HSEsol run on Cu2SnS3 [Imm2], (010) surface, 5.7 Å film (remark: doubtful: this k-mesh is coarse for a metal) finished: IP = 5.89 eV [observed: Cu2SnS3 (Cc): ionisation energy = 5.18 eV (powder, photoemission yield spectroscopy)]
HSEsol run on ordered In₀.₅Al₀.₅P₀.₂₅Sb₀.₇₅ [Cm], (010) surface, d_slab = 10.9 Å finished: IP = 5.30 eV
PBEsol+D3(BJ) run on ordered Cs₀.₈K₀.₂H, (112̄0) slab, slab thickness of about 9 Å, indexed in the ordered cell, Cs atoms nearest the surface replaced with Li finished: IP = 3.65 eV
DFT (PBEsol) run on Ga6PAs5 [Cm], (010) surface, 11.9 Å film finished: IP = 4.95 eV
LAK run on ZnGaNO [Pmc2₁], (010) surface, d_slab = 16.7 Å finished: IP = 5.95 eV
rVV10 run on GeGaSbSe [P3m1], sheet, 1 layer (remark: doubtful) finished: IP = 5.18 eV
r²SCAN+D4+SOC run on CsIBr₂ [R3̄m], (101̄0) surface, d_slab = 14.8 Å finished: IP = 5.85 eV
r2SCAN meta-GGA run on BaMoF₆, (112̄0) slab, slab thickness of about 11 Å, indexed in the ordered cell, F atoms nearest the surface replaced with Cl finished: IP = 6.46 eV
WC run on Hg2SeTe [I-42d], (110) surface, 9.0 Å film finished: IP = 5.22 eV
DFT (PBEsol) run on BaYCuSe₃ [P2₁/m], (010) surface, d_slab = 6.1 Å finished: IP = 4.30 eV
DFT (PBEsol) run on BaZrO₃ [R3̄c], (101̄0) surface, d_slab = 3.4 Å finished: IP = 5.59 eV
DFT-LDA run on RbAuSeS₂ [C2/c], (110) surface, d_slab = 10.9 Å finished: IP = 5.33 eV